At the DFT-r2SCAN level, Ca4AuAg2In (R-3m) shows a lattice parameter a of 5.239 Å and a length of lattice vector c of 25.57 Å.
At the BEEF-vdW level, a neutral v<sub>Hf</sub> center (next to 4 C and 2 N) in C<sub>4</sub>Hf<sub>5</sub>N (C2/m) (relative to the pure elements, supercell of 30 atoms) (remark: doubtful: it includes the strain energy of another functional's geometry) shows an E<sub>f</sub> of 7.23 eV.
At the rev-vdW-DF2 level, the GeMgN<sub>2</sub>(110) surface (I-42d) (10.0 Å thick layer) shows a calculated E<sub>g</sub> (direct) of 1.935 eV. In experiments on GeMgN2 (Pna21), the band gap is 4.28 eV (film, optical transmittance).
At the r²SCAN+D3(BJ)-ATM level, the As<sub>3</sub>Ga<sub>3</sub>InP(010) surface (P1) (6.0 Å thick layer) shows an electron affinity of 4.69 eV.
At the DFT-PBEsol level, S substituting for N in Na5MoNO4 (Cmcm) (1 in 4) shows a total magnetic moment per cell of 1 μ_B.
According to PET-OMat-S (machine-learned potential), the (100) surface of Mn2Fe3 (C2/m) (5.7 Å film) has a γ<sub>surf</sub> of 2.73 J/m².
At the r²SCAN-L level, the (11-20) surface of SrMgZn (P-6m2) (4.8 Å film) (remark: doubtful) shows a near-Fermi-level density of states (DOS, window half-width ≈ 0.2 eV) of 0.912 states/eV per atom.
At the r²SCAN+SOC level, a 2D sheet of ClZr (P-3m1) (1-layer slab) shows an electron work function of 4.50 eV.
According to DFT-HSE06, a Mg<sub>Li</sub> center in BaHLiO (P4/nmm) (1-in-8 replacement) (remark: doubtful) has a total magnetic moment per cell of 0.000 μ_B and a largest local magnetic moment (spin contribution) of 0.000 μ_B.
According to DFT (LDA), Co substituting for Nb in A15 Nb3Si (Pm-3n) (1 in 24) (remark: doubtful: it includes the strain energy of another functional's geometry) has an energy of substitution of -0.13 eV.
At the PET-OMAD-S (machine-learned potential) level, the (100) surface of NbW4 (C2/m) (19.4 Å film) shows a γ<sub>surf</sub> of 3.62 J/m².
According to TASK, Sr2FeTaO6 (P21/c) (remark: not the ground state) has a largest local magnetic moment (spin contribution) of 4.256 μ_B.
At the BEEF-vdW level, a neutral Ar interstitial in Y10Ga3Bi3 (P-62m) (32-atom cell, from the pure elements) (remark: doubtful: it includes the strain energy of another functional's geometry) shows an E<sub>f</sub> of 2.74 eV.
At the DFT (LDA) level, Ca2Pb3As3O12Br (P63/m) shows a volume of 14.8 Å³ per atom.
At the DFT-r2SCAN level, a Ru<sub>Zn</sub> center in LN-type O<sub>3</sub>TiZn (1-in-8 replacement) shows a lattice parameter a of 5.064 Å, a length of lattice vector c of 13.86 Å, a mean distance between the dopant and its 6 nearest neighbours of 2.093 Å and a change in cell volume per atom of 0.061 %.
According to N12, CdMg<sub>4</sub>O<sub>5</sub> (I-4) has an electron effective mass of 0.35 m_0.
At the DFT (LDA) level, Ge<sub>3</sub>O<sub>8</sub>Zr (P2) (remark: doubtful: it includes the strain energy of another functional's geometry) shows an excess enthalpy over a mechanical mixture of Pbcn GeO<sub>2</sub> and Pbcn ZrO<sub>2</sub> of 31.12 meV/atom.
According to optB86b-vdW, AlCrCu (P4/nmm) has a near-Fermi-level density of states (DOS, window half-width ≈ 0.4 eV) of 0.470 states/eV per atom.
According to DFT-r2SCAN, Pd<sub>8</sub>SSi<sub>2</sub> (P-1) has a near-Fermi-level density of states (DOS, window half-width ≈ 0.4 eV) of 0.391 states/eV per atom.
At the r²SCAN+D3(BJ) level, the (10-10) surface of TiPdIn (P63/mmc) (16.0 Å film) shows a near-Fermi-level density of states (DOS, window half-width ≈ 0.2 eV) of 0.842 states/eV per atom.
According to DFT-PBEsol, a neutral v<sub>Y</sub> center in Al<sub>2</sub>Ga<sub>3</sub>Y (P-3m1) (cell size N<sub>atoms</sub> = 36) (remark: doubtful) has a near-Fermi-level density of states (DOS, window half-width ≈ 0.4 eV) of 0.393 states/eV per atom.
At the AM05 level, a neutral Ta<sub>Hf</sub> center (site 2 of 2) in C<sub>6</sub>Hf<sub>3</sub>NbTa<sub>2</sub> (P-3m1) (relative to the pure elements, supercell of 36 atoms) (remark: doubtful: it includes the strain energy of another functional's geometry) shows an E<sub>f</sub> of 0.88 eV.
According to BEEF-vdW, a neutral v<sub>S</sub> center (site 3 of 7) in S<sub>7</sub>SeSn<sub>3</sub>Zr (Pm) (relative to the pure elements, supercell of 36 atoms) (remark: doubtful: it includes the strain energy of another functional's geometry) has an E<sub>f</sub> of 1.32 eV.
At the DFT-HSE06 level, the CaC2-type C<sub>2</sub>Y(001) surface (9.2 Å thick layer) (remark: doubtful: it includes the strain energy of another functional's geometry) shows a γ<sub>surf</sub> of 1.13 J/m².
At the DFT-r2SCAN level, a Sb<sub>Si</sub> center (site 3 of 5) in CoNi<sub>3</sub>Si<sub>7</sub>V (Amm2) (1-in-14 replacement) shows a lattice parameter a of 3.831 Å, a lattice parameter b of 7.723 Å, a length of lattice vector c of 10.89 Å, a mean distance between the dopant and its 4 nearest neighbours of 2.431 Å and a change in cell volume per atom of 3.829 %.
At the HSEsol+SOC level, the Mo<sub>2</sub>NbTa(110) surface (P4/mmm) (4.5 Å thick layer) (remark: doubtful: it includes the strain energy of another functional's geometry) shows a γ<sub>surf</sub> of 3.18 J/m².
At the PET-OMat-S (machine-learned potential) level, Mg4Se3S (P-43m) shows a K<sub>0</sub> of 47 GPa.
At the MVS level, the (001) surface of InHBr (C2/m) (13.4 Å film) shows an electron affinity of 2.78 eV.
According to DFT-HSE06, a neutral Al-on-Ni antisite (site 2 of 3) in Rh2Ni5Al7 (P2/m) (28-atom cell) has a near-Fermi-level density of states (DOS, window half-width ≈ 0.4 eV) of 0.280 states/eV per atom.
According to DFT-HSE06, a slab model of the (100) surface of EuFSbZn (thickness t ≈ 8 Å) has an electron affinity of 2.43 eV.
At the DFT-r2SCAN level, a neutral Sb<sub>Sr</sub> center in Sb<sub>2</sub>Se<sub>4</sub>Sr (Fdd2) (cell size N<sub>atoms</sub> = 28) shows a mean outward NN displacement Δr around the defect of -0.047 Å and a displacement d<sub>max</sub> of the most displaced host atom of 0.321 Å.
According to DFT (LDA), a Fe<sub>In</sub> center in delafossite AgInO<sub>2</sub> (1-in-7 replacement) (remark: doubtful: it includes the strain energy of another functional's geometry) has an energy of substitution of 1.55 eV.